{"compound": "CuNaC2", "space_group": "No. 123", "method": "SG4", "remark": "doubtful", "orientationally averaged electronic relative permittivity εr,∞": 4.743, "mean long-wavelength refractive index": 2.178}
{"compound": "Al2S2Se", "space_group": "Imm2", "method": "DFT (PBEsol)", "remark": "doubtful", "orientationally averaged electronic relative permittivity εr,∞": 5.543, "mean long-wavelength refractive index": 2.354}
{"compound": "InLiNa2Cl6", "space_group": "No. 146", "method": "r2SCAN meta-GGA", "orientationally averaged electronic relative permittivity εr,∞": 2.573, "mean long-wavelength refractive index": 1.604, "linear birefringence (e-ray index minus o-ray index)": -0.066}
{"compound": "Tl2SBr6", "space_group": "No. 225", "method": "DFT (PBEsol)", "orientationally averaged electronic relative permittivity εr,∞": 7.280, "mean long-wavelength refractive index": 2.698, "linear birefringence (e-ray index minus o-ray index)": 0.000}
{"compound": "PdNiBa2O6", "space_group": "No. 164", "method": "PBEsol+U", "orientationally averaged electronic relative permittivity εr,∞": 5.995, "mean long-wavelength refractive index": 2.449}
{"compound": "B8As7P", "space_group": "No. 156", "method": "DFT (PBEsol)", "remark": "doubtful", "orientationally averaged electronic relative permittivity εr,∞": 9.698, "lattice thermal conductivity at 300 K, averaged over x, y and z [W m-1 K-1]": 313.6, "lattice contribution to the thermal conductivity normal to the c axis at 300 K [W m-1 K-1]": 320.3, "lattice thermal conductivity parallel to c (300 K) [W m-1 K-1]": 300.1, "orientation-averaged phonon thermal conductivity at 300 K for isotopically pure material [W m-1 K-1]": 331.9, "mean long-wavelength refractive index": 3.114}
{"compound": "RhKS2", "space_group": "No. 164", "method": "DFT (PBEsol)", "remark": "doubtful", "orientationally averaged electronic relative permittivity εr,∞": 9.868, "mean long-wavelength refractive index": 3.141}
{"compound": "c-Hf3N4", "method": "r2SCAN meta-GGA", "orientationally averaged electronic relative permittivity εr,∞": 10.08, "mean long-wavelength refractive index": 3.174, "linear birefringence (e-ray index minus o-ray index)": 0.000}
{"compound": "Zn3Cd2S2Se3", "space_group": "No. 44", "method": "DFT (PBEsol)", "remark": "doubtful", "orientationally averaged electronic relative permittivity εr,∞": 7.173, "mean long-wavelength refractive index": 2.678}
{"compound": "CaLi4P2", "space_group": "No. 166", "method": "GAM", "orientationally averaged electronic relative permittivity εr,∞": 7.895, "mean long-wavelength refractive index": 2.810, "linear birefringence (e-ray index minus o-ray index)": 0.190}
{"compound": "HgCd3S2Se2", "space_group": "No. 156", "method": "EV93", "remark": "doubtful", "orientationally averaged electronic relative permittivity εr,∞": 6.816, "mean long-wavelength refractive index": 2.611}
{"compound": "SrNa2AsF", "space_group": "No. 123", "method": "AK13", "orientationally averaged electronic relative permittivity εr,∞": 4.968, "mean long-wavelength refractive index": 2.229}
{"compound": "AlGaN2", "space_group": "No. 8", "system": "uniaxial ε_[100] = +2.25%, ε⊥ = 0", "method": "r2SCAN+D4", "orientationally averaged electronic relative permittivity εr,∞": 4.830, "mean long-wavelength refractive index": 2.198, "experiment": "Al0.5Ga0.5N (alloy, P63mc): electronic permittivity 4.4 (film, in the basal plane, infrared ellipsometry)"}
{"compound": "AlCuCl4", "space_group": "No. 5", "method": "PBEsol+D3(BJ)-ATM", "orientationally averaged electronic relative permittivity εr,∞": 3.367, "mean long-wavelength refractive index": 1.835}
{"compound": "Th2NAsO", "space_group": "No. 156", "system": "+1.5% (0001) biaxial strain", "method": "DFT (PBEsol)", "remark": "doubtful", "orientationally averaged electronic relative permittivity εr,∞": 9.835, "mean long-wavelength refractive index": 3.136}
{"compound": "BaRbAs", "space_group": "No. 129", "method": "DFT (PBEsol)", "remark": "doubtful", "orientationally averaged electronic relative permittivity εr,∞": 6.168, "lattice thermal conductivity at 300 K, averaged over x, y and z [W m-1 K-1]": 1.294, "lattice contribution to the thermal conductivity normal to the c axis at 300 K [W m-1 K-1]": 1.393, "lattice thermal conductivity parallel to c (300 K) [W m-1 K-1]": 1.095, "orientation-averaged phonon thermal conductivity at 300 K for isotopically pure material [W m-1 K-1]": 1.295, "mean long-wavelength refractive index": 2.484}
{"compound": "Au2RbCs3P2", "space_group": "No. 6", "system": "-1.5% (001) biaxial strain", "method": "DFT (PBEsol)", "remark": "doubtful", "orientationally averaged electronic relative permittivity εr,∞": 7.472, "mean long-wavelength refractive index": 2.733}
{"compound": "Ag3PS4", "space_group": "Pmn21", "system": "+1% biaxial strain in the (100) plane, other dimensions held", "method": "DFT (PBEsol)", "remark": "doubtful", "orientationally averaged electronic relative permittivity εr,∞": 7.795, "mean long-wavelength refractive index": 2.792}
{"compound": "Hg2LiNaI6", "space_group": "No. 8", "method": "DFT (PBEsol)", "orientationally averaged electronic relative permittivity εr,∞": 5.187, "mean long-wavelength refractive index": 2.277}
{"compound": "Tl2YLuTe3S", "space_group": "No. 6", "system": "keeping the LaYTl2Te3S lattice", "method": "DFT (PBEsol)", "remark": "doubtful", "orientationally averaged electronic relative permittivity εr,∞": 9.321, "mean long-wavelength refractive index": 3.053}
{"compound": "Sn2CdBa3O8", "space_group": "No. 6", "method": "DFT (PBEsol)", "orientationally averaged electronic relative permittivity εr,∞": 4.490, "mean long-wavelength refractive index": 2.119}
{"compound": "Al4S2TeSe3", "space_group": "No. 1", "method": "DFT (PBEsol)", "orientationally averaged electronic relative permittivity εr,∞": 6.106, "mean long-wavelength refractive index": 2.471}
{"compound": "NbTl2FrS4", "space_group": "No. 121", "method": "r2SCAN+D3(BJ)-ATM", "orientationally averaged electronic relative permittivity εr,∞": 5.168, "mean long-wavelength refractive index": 2.273, "linear birefringence (e-ray index minus o-ray index)": -0.327}
{"compound": "TlAgSiSe4", "space_group": "No. 82", "method": "r2SCAN meta-GGA", "remark": "doubtful", "orientationally averaged electronic relative permittivity εr,∞": 8.998, "mean long-wavelength refractive index": 3.000}
{"compound": "Zn3BeS4", "space_group": "No. 121", "method": "DFT (PBEsol)", "orientationally averaged electronic relative permittivity εr,∞": 5.928, "mean long-wavelength refractive index": 2.435, "linear birefringence (e-ray index minus o-ray index)": -0.009}
{"compound": "Si3GeN4O2", "space_group": "No. 1", "method": "DFT (PBEsol)", "orientationally averaged electronic relative permittivity εr,∞": 3.773, "mean long-wavelength refractive index": 1.942}
{"compound": "AlCuBr4", "space_group": "No. 82", "method": "r2SCAN+D4", "orientationally averaged electronic relative permittivity εr,∞": 3.425, "mean long-wavelength refractive index": 1.851, "linear birefringence (e-ray index minus o-ray index)": 0.044}
{"compound": "BAl3P3As", "space_group": "No. 25", "method": "DFT (PBEsol)", "remark": "doubtful", "orientationally averaged electronic relative permittivity εr,∞": 9.741, "lattice thermal conductivity at 300 K, averaged over x, y and z [W m-1 K-1]": 23.24, "orientation-averaged phonon thermal conductivity at 300 K for isotopically pure material [W m-1 K-1]": 23.33, "mean long-wavelength refractive index": 3.121}
{"compound": "Ba4SbCl5", "space_group": "Immm", "system": "on the lattice of Ba4AsCl5", "method": "N12", "remark": "doubtful", "orientationally averaged electronic relative permittivity εr,∞": 4.170, "mean long-wavelength refractive index": 2.042}
{"compound": "MgCd4Te5", "space_group": "I-4", "method": "DFT (PBEsol)", "remark": "doubtful", "orientationally averaged electronic relative permittivity εr,∞": 8.008, "mean long-wavelength refractive index": 2.830}
{"compound": "Zn5Cd2Te7", "space_group": "No. 160", "method": "DFT (PBEsol)", "remark": "doubtful", "orientationally averaged electronic relative permittivity εr,∞": 8.960, "lattice thermal conductivity at 300 K, averaged over x, y and z [W m-1 K-1]": 4.977, "lattice contribution to the thermal conductivity normal to the c axis at 300 K [W m-1 K-1]": 5.564, "lattice thermal conductivity parallel to c (300 K) [W m-1 K-1]": 3.804, "orientation-averaged phonon thermal conductivity at 300 K for isotopically pure material [W m-1 K-1]": 5.102, "mean long-wavelength refractive index": 2.993}
{"compound": "ZrCdRb2O4", "space_group": "No. 82", "method": "r2SCAN+D3(BJ)", "orientationally averaged electronic relative permittivity εr,∞": 3.143, "mean long-wavelength refractive index": 1.773, "linear birefringence (e-ray index minus o-ray index)": -0.050}